Simulation summary

1. Pt3PdFe4 (P4mm, tetragonal): LDA net magnetization 1.54 μB/atom
2. stannite Cu2CdSiTe4 (I-42m), -3% biaxial strain in the (100) plane: MACE-MPA-0 (machine-learned potential) mean atomic volume 28.4 Å^3/atom
3. YTaN2O (Pmc21, orthorhombic), at 20 GPa: revPBE0 theoretical E_gap 2.53 eV [measured: YTaN2O (alloy, Pnma) at ambient pressure: band gap = 2.1 eV (diffuse reflectance)]
4. LaCoSn4 (Cmcm, orthorhombic): LDA density of states N(E) averaged over approximately EF ± 0.4 eV 0.626 states/eV per atom
5. C2H8IN (C2/m, monoclinic): r2SCAN+D3(BJ) (remark: without LO-TO splitting) highest optical phonon frequency at Γ 3153 cm^-1
6. CrNiF6 (R-3, rhombohedral), -3% biaxial strain in the (0001) plane, other dimensions held: HSE06 average nearest-neighbour interatomic distance 1.836 Å, distance from fluorine to the closest atom in its first coordination shell 1.813 Å, longest F–X distance (X = first-shell neighbor) 1.994 Å
7. Co2NiMoO6 (R3, rhombohedral): HSE06 (remark: doubtful) highest spin magnetic moment among all atomic sites 2.597 μB
8. La2Al2Pb3Ge (P3m1, trigonal), +1.6% uniaxial strain along [11-20], other dimensions held: WC density of states N(E) averaged over approximately EF ± 0.2 eV 0.544 states/eV per atom